rev-vdW-DF2 predicts that a neutral N-site vacancy (site 7 of 8) in monoclinic B7 N8 Sc1 (#8) (supercell size: 48 atoms) (remark: doubtful) has a theoretical largest Eg near the Fermi energy of 0.434 eV.
PW91 predicts that a P atom occupying a C lattice site (site 2 of 2) in 4H-SiC (-1% biaxial strain in the (0001) plane, 1/16 doping) has a theoretical largest Eg near the Fermi energy of 0.802 eV and a theoretical E_gap (HOMO-LUMO) of 0.000 eV. In the lab, undoped SiC (4H polytype, P63mc) shows a band gap of 3.26 eV.
PBE+D3(BJ) predicts that a neutral O-site vacancy in α-LiAlO2 (#166) (supercell size: 28 atoms) has a theoretical largest Eg near the Fermi energy of 4.170 eV and a theoretical E_gap (HOMO-LUMO) of 4.170 eV.
GGA-PBE gives a neutral Se-site vacancy in trigonal Pb3 S2 Se1 (#164) (supercell size: 24 atoms) (remark: doubtful: the k-points may have missed a band edge, or a crossing of bands) a theoretical largest Eg near the Fermi energy of 0.313 eV.
HSE06@PBE predicts that ReO3-type WO3 has a theoretical largest Eg near the Fermi energy of 2.133 eV and a theoretical E_gap (HOMO-LUMO) of 2.133 eV. As measured, WO3 (monoclinic, P21/c) has a band gap of 2.8 eV.
HSE06@PBE predicts that a neutral Mg-on-Zn antisite in cubic ordered Mg0.75Zn0.25O (#221) (supercell size: 32 atoms) has a theoretical largest Eg near the Fermi energy of 4.603 eV and a theoretical E_gap (HOMO-LUMO) of 4.603 eV.
GGA-PBE gives Cd substituting for Al in ScAlN2 (C2/m) (under +1% of biaxial strain in the (11-20) plane ({110} on the underlying cubic axes), 25% Cd) a theoretical largest Eg near the Fermi energy of 0.912 eV and a theoretical E_gap (HOMO-LUMO) of 0.000 eV.
GGA-PBEsol gives neutral Li at an interstitial site in γ-MgH2 (supercell size: 24 atoms) a theoretical largest Eg near the Fermi energy of 3.351 eV and a theoretical E_gap (HOMO-LUMO) of 0.000 eV.